First-principles data

orthorhombic Al$_{3}$P$_{2}$Sb (Imm2)
functional: MACE-MPA-0 (machine-learned potential)
volume: 23.3 Å³/atom

1T-HfSe2 (P-3m1), +2.4% shear strain between [11-20] and [0001]
functional: MACE-MPA-0+D3(BJ) (machine-learned potential)
remark: without LO-TO splitting
highest zone-center phonon frequency: 213 cm-1

AgAl (P-6m2)
functional: PET-OMat-S (machine-learned potential)
remark: without LO-TO splitting
highest zone-center phonon frequency: 248 cm-1

cubic YB$_{6}$ (yttrium hexaboride) (Pm-3m)
functional: r²SCAN
volume: 9.8 Å³/atom

monoclinic Mg$_{4}$SSe$_{2}$Te (Cm)
functional: GGA-PBEsol
remark: doubtful
hole mass (harmonic mean over directions): 0.652 m_e

GaAlN2 (Pmn21), +0.8% biaxial strain in the (001) plane
functional: SevenNet-0+D3(BJ) (machine-learned potential)
volume: 11.1 Å³/atom

β-gallium(III) selenide
functional: PET-MAD-S 1.6 (machine-learned potential)
volume: 25.2 Å³/atom
lab value: volume 24.56 Å³/atom (diffraction)

δ′-niobium nitride
functional: WC
remark: doubtful: it includes the strain energy of another functional's geometry
energy relative to the I41md structure: 121.3 meV/atom

orthorhombic Pb$_{3}$CoTa$_{2}$O$_{9}$ (Cmm2)
functional: PBE+U
formation energy: -2.32 eV/atom

Sn6S5Se (Amm2), at 0.5 GPa
functional: GGA-PBEsol
volume: 23.2 Å³/atom

CaCuO2 (P4/mmm)
functional: GGA-PBE
volume: 12.1 Å³/atom

Li2MnF4 (Cmmm)
functional: MACE-MPA-0 (machine-learned potential)
lowest optical phonon at the zone centre (negative if imaginary): 97.33 cm⁻¹

hexagonal ScZn$_{2}$Se$_{3}$F (P-6m2)
functional: HSE
theoretical band gap: 1.85 eV

monoclinic Ru$_{2}$Al$_{9}$ (P2$_{1}$/c), 6 GPa
functional: optB86b-vdW
density of states within about 0.4 eV of the Fermi level: 0.371 states/eV per atom

tetragonal Rb$_{2}$KTaO$_{8}$ (I-42m)
functional: r²SCAN
mean electron effective mass: 1.48 m_e

Si3Ge2Sn (P3m1), +1% biaxial strain in the (0001) plane, other dimensions held
functional: GFN1-xTB (tight binding)
lowest optical phonon at the zone centre (negative if imaginary): 40.50 cm⁻¹

orthorhombic Hf$_{2}$NbCN$_{2}$ (Imm2)
functional: PET-OMat-S (machine-learned potential)
remark: without LO-TO splitting
highest zone-center phonon frequency: 623 cm-1

monoclinic InGaSb$_{2}$ (Cm)
functional: GGA-PBEsol
volume: 31.6 Å³/atom

4H-zinc sulfide, biaxially strained by +1.6% in the (0001) plane, cell otherwise fixed
functional: HSE06@PBE
theoretical band gap: 3.27 eV
lab value: unstrained ZnS (4H, P63mc): band gap 3.85 eV

Cd3Zn3Se2Te4 (P3m1), +2% uniaxial strain along [1-100]
functional: GGA-PBE
lattice constant a: 4.469 Å
lattice constant c: 21.60 Å
density: 5.416 g/cm³
mean distance to the nearest neighbour: 2.647 Å
shortest distance from Te to its first shell of neighbours: 2.659 Å
longest distance from Te to its first shell of neighbours: 2.848 Å

Rb2S3 (Cmc21)
functional: DFT-LDA
remark: doubtful: the differences between the cells may be largely numerical noise or rounding
hole mass (harmonic mean over directions): 3.001 m_e

rhombohedral YScO$_{3}$ (yttrium scandate) (R3c)
functional: GGA-PBEsol
lattice constant a: 5.541 Å
lattice constant c: 14.29 Å
density: 4.768 g/cm³
mean distance to the nearest neighbour: 2.092 Å
lab value: YScO3 (perovskite, Pnma): density 4.931 g/cm³ (from unit-cell volume)

fluorite-type nickel disilicide
functional: GGA-PBE
remark: without LO-TO splitting
highest zone-center phonon frequency: 314 cm-1

hexagonal CuNi (P-6m2)
functional: GGA-PBE
lattice constant a: 2.511 Å
lattice constant c: 4.174 Å
density: 8.908 g/cm³
mean distance to the nearest neighbour: 2.511 Å
shortest distance from Ni to its first shell of neighbours: 2.511 Å
longest distance from Ni to its first shell of neighbours: 2.541 Å